Simulation summary

PBEsol predicts that Si3 Sr5 [I4/mcm] has a calculated VBM–CBM gap of 0.00 eV. PBE+SOC predicts that a 2D slab of ZrS2 (zirconium disulphide) has a calculated VBM–CBM gap of 1.02 eV. HSE06 gives Cd2AsI [R3m] (on the lattice of Cd2AsBr) a calculated VBM–CBM gap of 0.69 eV. r2SCAN gives Cd4 Cl1 I1 P6 [C2] (-0.8% biaxial strain in the (010) plane) a calculated VBM–CBM gap of 1.47 eV. HSE06 predicts that Hf2 O8 Ti1 Zr1 [P2] (-0.8% uniaxial strain along [001]) has a calculated VBM–CBM gap of 4.49 eV. LDA gives GaAlO3 [I4/mcm] (at 16 GPa) a calculated VBM–CBM gap of 0.58 eV. In the lab, GaAlO3 (alloy, R-3c) shows a band gap of 6.45 eV (film, XPS energy-loss onset). HSE06@PBE predicts that Mo4 S1 Se1 Te6 [Pm] (+0.75% uniaxial strain along [010]) has a calculated VBM–CBM gap of 1.02 eV. HSE03 predicts that a 2D slab of GeTe (germanium(II) telluride) (-0.5% biaxial strain in its plane) has a calculated VBM–CBM gap of 0.65 eV. PBE gives a sheet of Bi2SeTe2 a calculated VBM–CBM gap of 1.01 eV. vdW-DF gives B4 Co1 Fe2 Ni1 [Pm] a calculated VBM–CBM gap of 0.00 eV. AM05 predicts that Hf1 N4 Nb3 [R-3m] has a calculated VBM–CBM gap of 0.00 eV. PBEsol predicts that Ag1 Lu1 S2 [I41/amd] (+0.8% biaxial strain in the (100) plane) has a calculated VBM–CBM gap of 0.60 eV.